Within LAK, LiLa3Se4 (I4/mmm) is found to have a D_calc of 5.34 g cm⁻³ and a DOS(EF) of 0.42 per eV per atom. ZnCdSi₂As₄ (#82) was studied in r2SCAN with independent particles and HSE06's gap, where its spread in the absorption edge across light polarizations equals 0.12 eV, its independent-particle electronic dielectric constant equals 10.44, its maximum theoretical power conversion efficiency (PCE) of a solar absorber layer 500 nm thick equals 23.2 % and its abs. coeff. (589 nm) equals 2.51 per μm. Sn₉PbO₂₀ (#10) (wavelength: 355, thickness: 2000, diameter: 50, bias: 3, gap: HSE06, bands: semilocal) was studied in AMSET (on r2SCAN's bands), where its photodiode electron mobility μn equals 288.0 cm² V⁻¹ s⁻¹ and its hole drift mobility in the photodiode equals 15.2 cm² V⁻¹ s⁻¹. In experiments on GeSe (Pnma), the volume is 22.57 Å³/atom (diffraction). GeSe (#160) was studied in r2SCAN, where its volume per atom equals 23.8 A^3/atom.